DFT (r2SCAN) gives V6MnGe in Pmna (elements: metals) a lowest antisite pair formation energy of 0.02 eV.
DFT (r2SCAN) gives Al2AsSe in P4/mmm a V/N of 18.9 A^3/atom.
r2SCAN+rVV10 predicts that cubic BeO in Pm-3n has a m*_DOS,e of 0.53 mₑ, a density of states effective mass of holes mdh of 7.34 mₑ, a minimum energy separation to the next conduction band for states near the CBM of 2.25 eV, a lightest principal electron mass of 0.54 mₑ, a largest principal value of the conduction-band effective mass tensor of 0.54 mₑ and a splitting between the spin-up and spin-down conduction band minima of 0.00 eV.
DFT (r2SCAN) gives Na7Ti16O32 in I-42m (remark: the magnetic order is undecided) a highest magnetic moment on any atom of 0.24 Bohr magnetons, a net magnetization of 0.05 T, an absolute spin polarisation at the Fermi level of 50 % and an energy change from FM to the most stable non-FM ordering of 1 meV per magnetic atom.
DFT (r2SCAN) gives trigonal ScSe₃Si in P-31m a ρ of 4.02 g/cm^3, a decomposition energy (negative if stable) of 5 meV per atom and a crystal binding energy relative to isolated atoms of 4.47 eV atom⁻¹.
As measured, CCr2Ga (P63/mmc) has a bulk modulus of 188 GPa (powder, synchrotron XRD in a diamond anvil cell to 50 GPa). DFT (r2SCAN) predicts that CCr₂Ga MAX phase in P6₃/mmc (treated as non-magnetic) has a bulk modulus B0 of 205 GPa.
r2SCAN+rVV10 gives triclinic CuF₆Pb in P-1 (face: (1 0 -1)) a (10−1) surface energy (lowest-energy termination) of 0.39 J m⁻².
DFT (r2SCAN) gives monoclinic Cu₂HgS₂Se₂Sn in C2 a ΔEf of -0.36 eV atom⁻¹.
DFT (r2SCAN) predicts that orthorhombic Pb₃TlY₂ in Cmmm has a modulus of rigidity of 22 GPa and a modulus of elasticity of 59 GPa.
r2SCAN+rVV10 predicts that tetragonal Ho₂O₂Te(100) in I4/mmm (remark: 4f levels left out) has an ionisation potential from a semi-local functional of 4.27 eV and an electron affinity at the semilocal level of 2.90 eV.
r2SCAN+rVV10 predicts that trigonal Ag₂InSnY₂(01-12) in P3m1 has a surface energy σ of 1.25 J m⁻².
r2SCAN+rVV10 predicts that monoclinic NiRhSb₆ in C2/m has a ρ of 7.57 g/cm^3, a decomposition energy (negative if stable) of 27 meV per atom, a crystal binding energy relative to isolated atoms of 3.71 eV atom⁻¹ and a total DOS at the Fermi energy of 0.36 per eV per atom.
DFT (r2SCAN) gives the (010) surface of CdZn2S3 in Cc a surface energy σ of 0.50 J m⁻².
DFT (r2SCAN) gives rhombohedral SSe₄Zn₅(11-20) in R3m (remark: on (11−20), next to S and Zn) a r2SCAN E_act for H₂_ads dissociation of 1.14 eV, a ΔE‡_diss from H₂(g) (r²SCAN) of 1.08 eV, an EFS(H₂ dissociation, adjacent fragments, r²SCAN) of 0.82 eV and a r²SCAN transition state energy for dissociative chemisorption of H₂ of 1.08 eV.
DFT (r2SCAN) predicts that monoclinic HfO₄Zr in P2₁/c has a modulus of rigidity of 97 GPa and a modulus of elasticity of 251 GPa.
DFT (r2SCAN) gives MnCo5Al4 in R-3m a ρ of 6.66 g/cm^3, a decomposition energy (negative if stable) of 12 meV per atom, a crystal binding energy relative to isolated atoms of 4.58 eV atom⁻¹ and a total DOS at the Fermi energy of 0.46 per eV per atom.
r2SCAN+D3 gives monoclinic BiSe₄Te(011) in P2/m an electron work function of 5.07 eV.
DFT (r2SCAN) gives In28Ga3AlO48 in P-1 a bulk modulus B0 of 173 GPa.
r2SCAN+U predicts that monoclinic FeMoO₄ in P2/c has a net magnetic moment μ of 0.00 μB/atom.
HSEsol gives PbSn3Te4 in Pm-3m a V/N of 31.7 A^3/atom.
the study of a defect (r2SCAN, against HSE06's band edges) predicts that nickel at an interstitial site (Niᵢ) in tetragonal AgCuHgSe₄Si in I-4 has a formation energy of the defect with the Fermi level at mid-gap, under growth conditions that favour it of 1.15 eV.
r2SCAN+rVV10 predicts that BaBi2 in Cmcm has a ΔEf of -0.79 eV atom⁻¹.
r2SCAN+D4 gives MoSeS in P-3m1 a bulk modulus B0 of 49 GPa.
r2SCAN+U+rVV10 predicts that Na2Mn(SO4)2 in C2/c has a highest magnetic moment on any atom of 4.27 Bohr magnetons, a net magnetization of 0.00 T and an energy change from FM to the most stable non-FM ordering of -3 meV per magnetic atom.
DFT (r2SCAN) predicts that Re2FeGe5 in P-4n2 has a V/N of 14.8 A^3/atom.
DFT (r2SCAN) gives double perovskite Ba₂CoO₆W(110) a surface energy σ of 0.98 J m⁻².
DFT (r2SCAN) gives orthorhombic Ru₆Sc₅W in Cmmm a bulk modulus B0 of 175 GPa.
r2SCAN+rVV10, against HSE06's band edges gives nitrogen incorporated on the sulfur sublattice (NS) in orthorhombic CdMg₂S₂Se in Cmc2₁ a donor CTL below the CB minimum of 2.83 eV, an acceptor transition level relative to the valence band maximum of 0.87 eV and a depth of the defect's deepest level from the nearer band edge of 0.87 eV.
r2SCAN+rVV10 gives Cu2GeTe2S in Imm2 an elongation of the Wulff shape of 1.03, a flatness of the equilibrium crystal habit of 1.028, a fractional area of the dominant set of symmetry-equivalent faces on the Wulff polyhedron of 28 %, an area-averaged γ of the equilibrium crystal shape (ECS) of 0.45 J m⁻², a formation energy of a 5 nm nanoparticle of -0.073 eV atom⁻¹ and a sphericity of the equilibrium crystal shape of 0.91.
DFT (r2SCAN) gives monoclinic Ga₆O₁₄Sr₅(001) in P2₁/c a surface energy σ of 1.08 J m⁻².
G0W0 from r2SCAN (with r2SCAN's spin-orbit coupling added) predicts that monoclinic Br₂CaO₂Pb₂ in C2/m has a computed min. direct gap (G0W0, incl. SOC) of 3.81 eV and a computed minimum direct gap minus fundamental gap from G0W0 with spin-orbit coupling of 0.07 eV.
r2SCAN+rVV10 predicts that Co2Nb4S13 in C2/m has a ρ of 4.16 g/cm^3, a decomposition energy (negative if stable) of 101 meV per atom, a crystal binding energy relative to isolated atoms of 4.91 eV atom⁻¹ and a total DOS at the Fermi energy of 0.10 per eV per atom.